Computed values

Be2IBr3 in Cm, monoclinic / PET-OMat-S+D3(BJ) (machine-learned potential) / volume: 29 Å³/atom
LaScAl2O6 in P4/mmm, 1 + 1 superlattice / GGA-PBEsol / volume: 10 Å³/atom
Cs2SnGeBr6 in P4/mmm, tetragonal, 1 + 1 superlattice / r²SCAN / volume: 37 Å³/atom
Na2TaNbO6 in Pmm2, orthorhombic, 1 + 1 superlattice / GGA-PBEsol / volume: 12 Å³/atom
Ni2SnBi in P-6m2, 1 + 1 superlattice / optB88-vdW / volume: 19 Å³/atom
InGaSb2 in P3m1, trigonal, 1 + 1 superlattice / PET-OMat-S (machine-learned potential) / volume: 33 Å³/atom
Ni3Sn2Sb2 in Cm, monoclinic / GGA-PBEsol / volume: 18 Å³/atom
BaSrHf2O6 in P4/mmm, tetragonal / SevenNet-l3i5 (machine-learned potential) / volume: 15 Å³/atom
A15 Nb3Sn / MACE-MPA-0 (machine-learned potential) / volume: 19 Å³/atom; vs experiment: volume = 18.42 Å³/atom (diffraction)
Sc4AlGaN6 in P4/nmm, 2 + 2 superlattice / SevenNet-0 (machine-learned potential) / volume: 11 Å³/atom
HfScN2 in P4/mmm, tetragonal, 3 + 3 superlattice / LDA / volume: 11 Å³/atom
GeSi2C3 in P6_3mc, hexagonal / PET-OMat-S (machine-learned potential) / volume: 11 Å³/atom